In substituting for Al (site 1 of 3) in Cu4ZnAl3 (space group Pmma) (1 in 12) was studied in PBEsol, where its average DOS within approximately ±0.4 eV of the Fermi level equals 0.219 states/eV per atom.
A neutral Mo vacancy (next to 3 Mo and 11 V) in V13Mo3 (space group Amm2) (32-atom cell) was studied in HSEsol, where its average DOS within approximately ±0.4 eV of the Fermi level equals 0.980 states/eV per atom.
triclinic Cu2Ni2Co3Ru (space group P-1) was studied in r2SCAN, where its average DOS within approximately ±0.4 eV of the Fermi level equals 0.847 states/eV per atom, its degree of spin polarisation around E_F equals -52.50 %, its largest local magnetic moment (spin contribution) equals 2.042 Bohr magnetons and its mixing enthalpy with respect to Immm RuNi5Cu2 and Immm RuCo5Cu2 equals 9.503 meV/atom.
Within M11-L, a neutral missing Ni atom in perovskite NiLiH3 (40 atoms per supercell) is found to have an average DOS within approximately ±0.4 eV of the Fermi level of 0.144 states/eV per atom.
Within r2SCAN, MgZr2In (space group P4/mmm) is found to have an average DOS within approximately ±0.4 eV of the Fermi level of 0.779 states/eV per atom.
Within PBEsol, a neutral missing Al atom (next to 2 Al, 4 B and 8 Ru) in tetragonal Al3Ru4B2 (space group P4/mmm) (36 atoms per supercell) is found to have an average DOS within approximately ±0.4 eV of the Fermi level of 0.437 states/eV per atom.
Within LDA, hexagonal Mo3TaSe8 (space group P-6m2) is found to have an average DOS within approximately ±0.4 eV of the Fermi level of 0.214 states/eV per atom.
Substitutional Pb (14-fold site) in omega-Ti (1/36 substitution) was studied in LDA (remark: doubtful: the average over energy may be far from the value at the Fermi level itself, and can even change the other way), where its average DOS within approximately ±0.4 eV of the Fermi level equals 1.213 states/eV per atom.
Within AM05, Ga5N4As (space group R3m) is found to have an average DOS within approximately ±0.4 eV of the Fermi level of 0.105 states/eV per atom.
Experimentally, PtCo (P4/mmm) has an ordered moment of 1.7 μB (for Co, on a powder). Within TASK, L10 PtCo is found to have an average DOS within approximately ±0.4 eV of the Fermi level of 0.892 states/eV per atom, a degree of spin polarisation around E_F of -71.86 % and a largest local magnetic moment (spin contribution) of 2.242 Bohr magnetons.
orthorhombic SnAg4Sr2Ge3 (space group C222) was studied in r2SCAN, where its average DOS within approximately ±0.4 eV of the Fermi level equals 0.395 states/eV per atom.
Within r2SCAN, tetragonal Zn2Pd9V (space group P4/mmm) is found to have an average DOS within approximately ±0.4 eV of the Fermi level of 0.835 states/eV per atom.
Within TPSS, LaCo2B2 (space group I4/mmm) is found to have an average DOS within approximately ±0.4 eV of the Fermi level of 0.441 states/eV per atom.
Within OFR2, Zn replacing Ag in tetragonal Cu3Ag (space group P4/mmm) (25% Zn-doped) is found to have an average DOS within approximately ±0.4 eV of the Fermi level of 0.295 states/eV per atom.
Within PBEsol, C replacing P in triclinic Y6SbP2Se3 (space group P-1) (1/6 substitution) is found to have an average DOS within approximately ±0.4 eV of the Fermi level of 0.296 states/eV per atom.
Within HSE12s, a neutral Ag-on-Pt antisite defect in cubic AgPtMo6 (space group Pm-3) (32 atoms per supercell) is found to have an average DOS within approximately ±0.4 eV of the Fermi level of 0.706 states/eV per atom.
hexagonal Ni5Pu (space group P6/mmm) was studied in LDA, where its average DOS within approximately ±0.4 eV of the Fermi level equals 1.934 states/eV per atom, its degree of spin polarisation around E_F equals 68.18 % and its largest local magnetic moment (spin contribution) equals 4.318 Bohr magnetons.
Within HSEsol, a neutral missing N atom (next to 2 Sc and 4 Zr) in rhombohedral Zr5Sc3N8 (space group R-3m) (32 atoms per supercell) is found to have an average DOS within approximately ±0.4 eV of the Fermi level of 0.207 states/eV per atom.
Within HSE06, Zr2PdSi2 (space group Immm) is found to have an average DOS within approximately ±0.4 eV of the Fermi level of 0.458 states/eV per atom.
Sb substituting for Nb (site 3 of 4) in Ta3Nb4CN6 (space group I4mm) (25% Sb) was studied in r2SCAN+SOC, where its average DOS within approximately ±0.4 eV of the Fermi level equals 0.425 states/eV per atom.
Lu replacing Sc (site 1 of 3) in tetragonal Au4RuSc5 (space group P4/mmm) (10% Lu-doped) was studied in SOGGA, where its average DOS within approximately ±0.4 eV of the Fermi level equals 0.709 states/eV per atom.
Within LDA, monoclinic V2WNbO8 (space group Cm) is found to have an average DOS within approximately ±0.4 eV of the Fermi level of 0.478 states/eV per atom, a degree of spin polarisation around E_F of 68.18 % and a largest local magnetic moment (spin contribution) of 1.871 Bohr magnetons.
orthorhombic Ni3Ru2Cu2Mo (space group Pmm2) was studied in PBEsol, where its average DOS within approximately ±0.4 eV of the Fermi level equals 1.118 states/eV per atom, its shear modulus (VRH average) equals 78.76 GPa, its VRH-averaged elastic modulus E equals 213.1 GPa, its highest Gamma-point phonon wavenumber of the calculated cell equals 285.6 cm^-1, its mixing enthalpy with respect to Pmm2 MoRu4Ni3 and Pmm2 MoCu4Ni3 equals 37.94 meV/atom and its Poisson's ratio (Voigt–Reuss–Hill average) equals 0.353.
A neutral In vacancy (13-fold site) in Ag4CuIn (space group Cm) (36-atom cell) was studied in vdW-DF2, where its average DOS within approximately ±0.4 eV of the Fermi level equals 0.280 states/eV per atom.